Simulation summary

With r²SCAN, we obtain for the (0001) beta-trisilicon tetranitride surface (7.3 Å film) a calculated direct band gap of 2.362 eV. Measurements on bulk Si3N4 (cubic spinel, Fd-3m) find a band gap of 4.8 eV (powder, soft X-ray absorption and emission spectroscopy).
With PBE+D3(BJ), we obtain for neutral interstitial Pt in SnPtSe4 in P-3m1, trigonal (24-atom cell, from the pure elements) a ΔE_f of 0.99 eV.
With PBEsol, we obtain for the (11-20) ScAlN2 surface in P3m1, trigonal (6.7 Å film) a surface energy per unit area of 1.59 J/m^2.
Calculations on a neutral Al vacancy (site 5 of 5) in NbMoAl10 in P312 (36-atom cell, from the pure elements) with PBEsol yield a ΔE_f of 2.39 eV.
With r²SCAN, we obtain for L12 Pd3Au in Pm-3m, cubic (remark: doubtful) a density of electronic states g(E) within roughly 0.4 eV on either side of the Fermi level of 1.083 states/eV per atom and a ΔE_mix vs. Fm-3m Pd and Fm-3m Au of -69.55 meV per atom.
Calculations on the (100) Ga2AlAs3 surface in Imm2, orthorhombic (10.0 Å film) with r²SCAN yield an electron affinity χ of 4.21 eV.
With rSCAN, we obtain for a neutral N vacancy in MgGeN2 in R-3m (28-atom cell) a calculated widest gap in the density of states around E_F of 1.577 eV and a calculated electronic gap between occupied and empty levels of 0.000 eV. When MgGeN2 (Pna21) is measured, the band gap is 4.28 eV (film, optical transmittance).
With PBEsol, we obtain for Li3GaAl2O6 in C2/m, monoclinic a polycrystalline shear wave velocity of 4.945 km s⁻¹ and a Debye characteristic temperature from elastic data of 803.9 K.
With r²SCAN+D3(BJ), we obtain for a two-dimensional crystal of Ti2Te2P in R-3m, rhombohedral (1 layer) an energy of cleavage of 0.44 J/m^2.
With SevenNet-0 (machine-learned potential), we obtain for Heusler FeCo2Ge a volume per atom of 11.8 Å^3/atom.
Calculations on Sn3SiGe2C2 in Cmm2, orthorhombic with optB88-vdW (remark: doubtful: the cell and its end members may not have kept one structure) yield a ΔE_mix vs. P-43m Sn3SiGe4 and P-43m Sn3SiC4 of 251.5 meV per atom.
Calculations on a sheet of Al2TeSe in R3m (2 layers) with r²SCAN+rVV10 (remark: doubtful) yield an electron affinity χ of 3.66 eV.
Calculations on RuNi2Si6 in Immm with PET-OMat-S (machine-learned potential) yield a shear modulus (VRH average) of 45.22 GPa and a Young's modulus (Voigt–Reuss–Hill average) of 123.9 GPa.
Calculations on a two-dimensional crystal of Sn2GeS5Se with revPBE (remark: doubtful) yield an electron affinity χ of 5.21 eV.
Calculations on a two-dimensional crystal of WSeTe in P-3m1, trigonal (1 layer) with rev-vdW-DF2 (remark: doubtful) yield a valence band maximum below the vacuum level of 5.34 eV.
With PBE, we obtain for a thin film exposing the (11-20) face of TaNbC (about 9 Å thick, with W for the outermost Ta) a calculated electronic band gap of 0.00 eV.
Calculations on the (110) zinc-blende carborundum surface (9.2 Å film, hydrogen-capped) with PBE yield a calculated direct band gap of 2.027 eV. When bulk SiC (3C, F-43m) is measured, the smallest direct gap is 5.8 eV (X5v-X1c critical point transition, assigned with band calculation, reflectivity).
With PBEsol, we obtain for a neutral Zr vacancy in Zr2TaC in P63/mmc, hexagonal (32-atom cell, from the pure elements) a ΔE_f of 4.76 eV.
With rigid-ion Morse (force field), we obtain for the (100) magnesium monoxide surface in P42/mnm, tetragonal (8.3 Å film) a surface energy per unit area of 0.93 J/m^2. In experiments on MgO (NaCl structure, Fm-3m), the surface energy is 1.2 J/m² ((100) face, cleavage).
With PBEsol, we obtain for EuAl2Ga2 in I4/mmm, tetragonal (remark: doubtful: it includes the strain energy of another functional's geometry) a ΔE_mix vs. I4/mmm EuGa4 and I4/mmm EuAl4 of -75.72 meV per atom.
Calculations on a thin film exposing the (110) face of caesium (about 8 Å thick, with Cd for the outermost Cs) with PBEsol yield a calculated electronic band gap of 0.00 eV.
With PBE, we obtain for Ga at the Ni position in Fe3CoNi2 in Pmmm, orthorhombic (1 in 12) a density of electronic states g(E) within roughly 0.4 eV on either side of the Fermi level of 0.949 states/eV per atom, a spin polarization near the Fermi level of -42.74 %, a total spin magnetic moment of the cell of 62.02 Bohr magnetons and a maximum local spin moment of 2.641 Bohr magnetons.
With LDA, we obtain for Ti2SiGe in Pmma, orthorhombic a density of electronic states g(E) within roughly 0.4 eV on either side of the Fermi level of 0.658 states/eV per atom.
With PBEsol, we obtain for the (001) LaGa2 surface in Imma, orthorhombic (4.2 Å film) a work function φ of 2.98 eV.
With rev-vdW-DF2, we obtain for MoSeTe in Cm, monoclinic a volume per atom of 23.1 Å^3/atom.
With LDA, we obtain for a two-dimensional crystal of 3R-moly disulfide in R3m, rhombohedral (2 layers) (remark: doubtful) a conduction-band effective mass of 0.76 m_e.
With PET-MAD-S 1.6 (machine-learned potential), we obtain for GaB2Al3N6 in P31m, trigonal a shear modulus (VRH average) of 151.1 GPa, a Young's modulus (Voigt–Reuss–Hill average) of 377.3 GPa, a highest Gamma-point phonon wavenumber of the calculated cell of 947.2 cm⁻¹, a ΔE_mix vs. P3m1 GaAlN2 and P3m1 BAlN2 of -39.24 meV per atom, an isotropic Poisson ratio (VRH) of 0.248 and an empirically estimated Vickers hardness of 22.82 GPa.
With PBE, we obtain for the (010) surface of Ga3AlAs4 in Cm (8.2 Å film) a valence band maximum below the vacuum level of 5.08 eV.
With PBEsol, we obtain for the (010) InScN2 surface in Cm, monoclinic (5.3 Å film) a surface energy per unit area of 1.57 J/m^2.
With SevenNet-l3i5 (machine-learned potential), we obtain for Ba6GaBiO2 in P4/mmm a bulk elastic modulus of 29 GPa.
Calculations on a neutral Ga vacancy in Sc4GaN5 in R-3m, rhombohedral (40-atom cell) with PBE yield an average outward breathing displacement of the defect's nearest neighbours of 0.106 Å and a maximum host-atom displacement Δr_max of 0.106 Å.
With PET-OMat-S (machine-learned potential), we obtain for a neutral Th vacancy (site 1 of 2) in HfTh3Pd12 in P-3m1, trigonal (32-atom cell, from the pure elements) a ΔE_f of 4.47 eV.